Calculations on antiferroelectric KCN with DFT (LDA) yield a G_iso of 6.91 GPa, an E_iso of 18.8 GPa and an isotropic Poisson ratio ν of 0.359. Calculations on ScF3 (space group Pm-3m) with PBE+D3 yield a G_iso of 41.4 GPa, an E_iso of 108 GPa, an isotropic Poisson ratio ν of 0.304, an elastic constant C11 of 241 GPa, an elastic constant C12 of 17.5 GPa and an elastic constant C13 of 17.5 GPa. Measurements on CuAl2 (I4/mcm) find a shear modulus of 41.4 GPa (4.2 K, ultrasonic pulse-echo), a Young's modulus of 109.9 GPa (theta phase, 4.2 K, pulse-echo-overlap ultrasound) and a Poisson's ratio of 0.34. Calculations on theta-CuAl₂ (space group No. 140) with vdW-DF3-opt2 yield a G_iso of 39.6 GPa, an E_iso of 105 GPa, an isotropic Poisson ratio ν of 0.326, an elastic constant C11 of 178 GPa, an elastic constant C12 of 64.2 GPa and an elastic constant C13 of 57.0 GPa. When ZrW2O8 (P213) is measured, the C11 is 128.4 GPa (alpha, cubic, 300 K, resonant ultrasound) and the C12 is 75.5 GPa (0 K, resonant ultrasound). With revPBE, we obtain for ZrW2O8 (space group P213) a G_iso of 30.9 GPa, an E_iso of 82.0 GPa, an isotropic Poisson ratio ν of 0.328, an elastic constant C11 of 127 GPa, an elastic constant C12 of 55.8 GPa and an elastic constant C13 of 55.8 GPa. When NbN (Fm-3m) is measured, the shear modulus is 165 GPa (Voigt average of elastic constants measured by neutron scattering), the Young's modulus is 400 GPa (sound velocity), the Poisson's ratio is 0.26 (sound velocity), the C11 is 608 GPa (295 K, neutron scattering) and the C12 is 134 GPa (295 K, neutron scattering). With HSEsol, we obtain for NbN (space group No. 225) a G_iso of 161 GPa, an E_iso of 421 GPa, an isotropic Poisson ratio ν of 0.307, an elastic constant C11 of 816 GPa, an elastic constant C12 of 138 GPa and an elastic constant C13 of 138 GPa. As measured, Eu (bcc, Im-3m) has a shear modulus of 7.9 GPa (300 K), a Young's modulus of 18.2 GPa (298 K) and a Poisson's ratio of 0.152. Calculations on Eu (space group No. 229) with r2SCAN0 yield a G_iso of 11.1 GPa, an E_iso of 26.0 GPa and an isotropic Poisson ratio ν of 0.175. Experimentally, W (Im-3m) has a shear modulus of 160 GPa (298 K, annealed), a Young's modulus of 411 GPa (fiber), a Poisson's ratio of 0.28 (bulk), a C11 of 502 GPa (single crystal, 298 K) and a C12 of 198 GPa (cubic, single crystal, 293 K). Calculations on bcc W with vdW-DF2 yield a G_iso of 131 GPa, an E_iso of 337 GPa, an isotropic Poisson ratio ν of 0.292, an elastic constant C11 of 453 GPa, an elastic constant C12 of 178 GPa and an elastic constant C13 of 178 GPa. Measurements on ZrB12 (Fm-3m) find a C11 of 443 GPa (low-temperature measurement) and a C12 of 129 GPa (low-temperature measurement). With B3LYP, we obtain for ZrB12 (space group Fm-3m) a G_iso of 209 GPa, an E_iso of 483 GPa, an isotropic Poisson ratio ν of 0.158, an elastic constant C11 of 436 GPa, an elastic constant C12 of 135 GPa and an elastic constant C13 of 135 GPa. With r2SCAN+D3, we obtain for YCu₂ (space group No. 74) a G_iso of 19.8 GPa, an E_iso of 55.4 GPa, an isotropic Poisson ratio ν of 0.401, an elastic constant C11 of 143 GPa, an elastic constant C12 of 68.9 GPa and an elastic constant C13 of 100 GPa. As measured, Lu2O3 (Ia-3) has a shear modulus of 69.31 GPa (Mn2O3 type, polycrystal, 293 K, 96% dense, resonance), a Young's modulus of 204 GPa and a Poisson's ratio of 0.287 (293 K). Calculations on Lu₂O₃ (space group No. 206) with hybrid DFT (HSE06) yield a G_iso of 75.2 GPa, an E_iso of 195 GPa, an isotropic Poisson ratio ν of 0.296, an elastic constant C11 of 245 GPa, an elastic constant C12 of 116 GPa and an elastic constant C13 of 116 GPa. Calculations on wolframite InTaO4 (space group P2/c) with hybrid DFT (HSE06) yield a G_iso of 77.5 GPa, an E_iso of 205 GPa, an isotropic Poisson ratio ν of 0.322, an elastic constant C11 of 277 GPa, an elastic constant C12 of 157 GPa and an elastic constant C13 of 158 GPa. As measured, Cr3Si (Pm-3n) has a shear modulus of 137 GPa, a Young's modulus of 350 GPa, a Poisson's ratio of 0.286, a C11 of 416 GPa and a C12 of 98.7 GPa. With r2SCAN+rVV10, we obtain for A15 Cr₃Si a G_iso of 166 GPa, an E_iso of 371 GPa, an isotropic Poisson ratio ν of 0.116, an elastic constant C11 of 410 GPa, an elastic constant C12 of 36.4 GPa and an elastic constant C13 of 36.4 GPa. As measured, GaS (P63/mmc) has a C11 of 122 GPa (Brillouin scattering by Polian et al.), a C12 of 33 GPa (295 K, ultrasound) and a C13 of 15 GPa (295 K, ultrasound). Calculations on 2H-GaS with LAK yield a G_iso of 21.0 GPa, an E_iso of 54.3 GPa, an isotropic Poisson ratio ν of 0.292, an elastic constant C11 of 122 GPa, an elastic constant C12 of 29.0 GPa and an elastic constant C13 of 12.0 GPa. With optB88-vdW, we obtain for chalcopyrite ZnSnP2 (space group I-42d) a G_iso of 38.3 GPa, an E_iso of 96.1 GPa, an isotropic Poisson ratio ν of 0.254, an elastic constant C11 of 98.4 GPa, an elastic constant C12 of 48.1 GPa and an elastic constant C13 of 48.0 GPa. Calculations on szomolnokite (FeSO₄·H₂O) (space group No. 15) with BEEF-vdW yield a G_iso of 23.2 GPa, an E_iso of 59.3 GPa, an isotropic Poisson ratio ν of 0.278, an elastic constant C11 of 95.5 GPa, an elastic constant C12 of 48.3 GPa and an elastic constant C13 of 24.8 GPa. When HoVO4 (I41/amd) is measured, the C11 is 246.4 GPa. Calculations on zircon-type HoVO₄ with B3LYP yield a G_iso of 55.1 GPa, an E_iso of 146 GPa, an isotropic Poisson ratio ν of 0.322, an elastic constant C11 of 246 GPa, an elastic constant C12 of 45.9 GPa and an elastic constant C13 of 87.2 GPa.